Benchmark for NbGe2 (P6222)

Lattice constant c: calculated: r2SCAN 6.772 Å; PBE 6.822 Å; PBEsol 6.753 Å | experiment: 6.778 Å (CrSi2 type); 6.781 Å (CrSi2 type); 6.77 Å (hexagonal)
Lattice thermal conductivity at 300 K: calculated: r2SCAN 10 W/(m K) | experiment: 0.31 W/(cm K), or 31 W/(m K) (thermal conductivity, CrSi2 type, 298 K)
Electron-phonon coupling: calculated: linear response in PBEsol 0.6; linear response in r2SCAN 0.7; r2SCAN 0.7 | experiment: 0.51 (single crystal, by McMillan's formula, inverted McMillan equation)
Melting point: calculated: PET-MAD, by thermodynamic integration, by a universal potential 1752 K | experiment: 1670 °C, or 1943 K (congruent); 1680 °C, or 1953 K (congruent, thermal analysis)
Resistivity at 300 K: calculated: r2SCAN 57 μΩ cm | experiment: 67 μΩ cm (hexagonal); 118 μΩ cm (298 K); 53.4 μΩ cm
Density: calculated: revTPSS 8.32 g/cm³; PBE 8.017 g/cm³; r2SCAN-L 8.1 g/cm³; r2SCAN+rVV10 8.22 g/cm³; PBEsol 8.31 g/cm³; r2SCAN 8.15 g/cm³ | experiment: 8.2 g/cm³ (CrSi2 type, x-ray density); 8.295 g/cm³ (CrSi2 type, X-ray density)